DFT results

We ran BEEF-vdW on Ga3Zn4Ba2Si (P-4m2) and found that its electronic density of states near the Fermi level (within about 0.4 eV) is 0.463 states/eV per atom.
We ran optPBE-vdW on the (110) surface of La2PdIn2 (C2/m) (11.2 Å film) and found that its electronic density of states near the Fermi level (within about 0.2 eV) is 0.913 states/eV per atom.
We ran DFT-r2SCAN on Nb3TaS10 (P1) and found that its volume per atom is 22.5 Å³/atom.
We ran LAK on a Si-for-Pb substitution in α-PbO2 (Pbcn) (1 in every 8 substituted) (remark: doubtful: it includes the strain energy of another functional's geometry) and found that its substitution energy is -3.55 eV.
We ran r2SCAN+SOC on the (10-10) surface of La2Pd3Zn6 (P-62m) (19.8 Å film) and found that its workfunction is 3.52 eV.
We ran WC on a Fe-for-Mn substitution in MnMgC2O6 (R-3) (1 in every 4 substituted) (remark: doubtful: it includes the strain energy of another functional's geometry) and found that its substitution energy is 1.34 eV.
We ran DFT-r2SCAN on a Te-for-Se substitution in Th2N2Se (P-3m1) (1 in every 6 substituted) and found that its substitution energy is 1.23 eV.
When neutral H at an interstitial site in Pd3Rh (Pm-3m) (supercell size: 32 atoms) is calculated with DFT-HSE06, the electronic density of states near the Fermi level (within about 0.4 eV) is 1.025 states/eV per atom.
When a Ge-for-As substitution in Ga4P3As (Cmc21) (1 in every 4 substituted) is calculated with DFT-PBEsol, the theoretical max. energy gap near E_F is 0.853 eV and the theoretical energy gap between occupied and unoccupied states is 0.000 eV. Measurements on GaP0.75As0.25 (alloy, F-43m) find a band gap of 2.12 eV (300 K, indirect, single-crystal epitaxial film, optical measurement).
We ran r2SCAN+SOC on Rh3V2 (110) (Immm) (4.3 Å slab) and found that its electronic density of states near the Fermi level (within about 0.2 eV) is 1.002 states/eV per atom.
When Ga2VZr6 (P-62m) is calculated with MACE-MPA-0 (machine-learned potential) (remark: without LO-TO splitting), the highest phonon wavenumber at q = 0 (without LO–TO splitting) is 192 cm⁻¹.
When a Se-for-As substitution in Sc4AsSb3 (Cmmm) (1 in every 4 substituted) is calculated with PET-OMat-S (machine-learned potential), the substitution energy is -0.76 eV.
We ran DFT-HSE06 on the (010) surface of Hf5Zr2N2 (C2/m) (6.6 Å film) and found that its theoretical band gap is 0.00 eV.
We ran SCAN+rVV10 on KRb4F5 (I4/m) (remark: doubtful: it includes the strain energy of another functional's geometry) and found that its ΔE_f is -2.93 eV atom⁻¹.
When a Lu-for-Ta substitution in wolframite-type TaScO4 (12.5% Lu-doped) is calculated with GAM, the total magnetic moment per cell is 2 μB and the highest spin moment of any atom is 0.553 μB.
When a Fe-for-Nb substitution in NbCs2Br2I4 (I4/mmm) (1 in every 4 substituted) is calculated with DFT-PBEsol, the electronic density of states near the Fermi level (within about 0.4 eV) is 0.510 states/eV per atom, the spin polarisation in the vicinity of the Fermi level is -51.56 %, the total magnetic moment per cell is 3 μB and the highest spin moment of any atom is 3.692 μB.
We ran MACE-MPA-0 (machine-learned potential) on a C-for-B substitution in Rh5TiSc2B2 (P4/mbm) (1 in every 8 substituted) and found that its substitution energy is 2.11 eV.
We ran r2SCAN+SOC on Pd5Y2SiGe (P4mm) and found that its volume per atom is 17.4 Å³/atom.
When the (010) surface of AgCd2GaSe4 (Cm) (8.4 Å film) is calculated with HSE03, the theoretical band gap is 1.87 eV. In the lab, bulk AgCd2GaSe4 (Pmn21) shows a band gap of 1.7 eV (293 K, optical absorption edge).
We ran HSE12 on a neutral La vacancy (site 3 of 3) in Ir2La5O12 (C2/m) (supercell size: 38 atoms) and found that its electronic density of states near the Fermi level (within about 0.4 eV) is 0.132 states/eV per atom.
We ran DFT-PBEsol on Mn4Fe2Pt2PdNi (I4mm) and found that its ΔE_f is -0.04 eV atom⁻¹.
When Fe3Ni4Ga (Fmmm) is calculated with HISS, the theoretical band gap is 0.00 eV.
We ran DFT-r2SCAN on Ir5Nb3 (Amm2) and found that its bulk modulus is 293 GPa.
When SnTi3 (010) (Cmcm) (15.6 Å slab) is calculated with HSEsol (remark: doubtful: it includes the strain energy of another functional's geometry), the surface formation energy is 1.92 J/m2.